When Nb3Co8Zn (P3m1, No. 156) is calculated with SCAN+rVV10, the net spin moment is 0.80 μ_B/atom. We ran DFT-PBEsol on ReAu3Cu (C2/c, No. 15) and found that its net spin moment is 0.26 μ_B/atom. We ran HISS on manganese silicon nitride (P6_3/mmc, No. 194) (at the lattice parameters of MnCN2) and found that its net spin moment is 1.24 μ_B/atom. When Cr3Zn3O8 (R-3m) (spins up-up-down) is calculated with hybrid DFT (HSE06), the net spin moment is 0.14 μ_B/atom. When TiCo2Sn (P4/mmm, No. 123) ((001) in-plane biaxial strain of +1%) is calculated with hybrid DFT (HSE06) (remark: doubtful), the net spin moment is 0.51 μ_B/atom. Measurements on TiCo2Sn (Fm-3m) find a net moment of 0.492 μB/atom (at 5 K, by SQUID magnetometry, on a polycrystal). We ran DFT (r2SCAN) on MnRh2In (P4/mmm, No. 123) ((001) in-plane biaxial strain of +2%) and found that its net spin moment is 1.17 μ_B/atom. When CdCrSi4O10 (P4/ncc) (on the lattice of MgCrSi4O10) is calculated with HISS, the net spin moment is 0.25 μ_B/atom. We ran LAK on VCrFe (P4/nmm, No. 129) (remark: doubtful) and found that its net spin moment is 0.52 μ_B/atom. When dimanganese nitride (Pnnm, No. 58) ((001) in-plane biaxial strain of +2%) is calculated with MS0, the net spin moment is 1.63 μ_B/atom. We ran LDA (VWN) on MoAg4 (I4/m, No. 87) and found that its net spin moment is 0.45 μ_B/atom. When CuCoP2O7 (C2) is calculated with DFT (LDA), the net spin moment is 0.36 μ_B/atom. We ran LDA (VWN) on Ni (Fm-3m) and found that its net spin moment is 0.58 μ_B/atom. In the lab, it shows a saturation moment per atom of 0.604 μB (fcc, 0 K).